nickel phosphorus trisulfide [C2/m], bismuth substituting for sulfur (site 1 of 2), 1 in every 18 substituted
functional: PBE+D3(BJ)
unit-cell edge length a: 5.790 Å
unit cell dimension b: 10.08 Å
length of lattice vector c: 6.437 Å
average distance from the dopant site to its nearest neighbor: 2.696 Å
change in average atomic volume: 1.499 %

Ag1 Bi1 Li2 [F-43m]
functional: DFT (r2SCAN)
unit-cell edge length a: 6.792 Å
density: 7.011 g/cm^3
avg. NN distance r<sub>NN</sub>: 2.941 Å
avg. distance from Bi to its 8 NNs: 2.941 Å
experimental value: a = 6.736 Å (diffraction)

In2Ga2Se3Te [P3m1], S substituting for Se (site 1 of 3), 1 in 12
functional: PBE+D3(BJ)
unit-cell edge length a: 3.969 Å
length of lattice vector c: 16.33 Å
average distance from the dopant site to its 3 nearest neighbors: 2.544 Å
change in average atomic volume: -0.657 %

Mo1 S7 Se1 W3 [P3m1]
functional: PBE+D3(BJ)
unit-cell edge length a: 3.167 Å
length of lattice vector c: 24.39 Å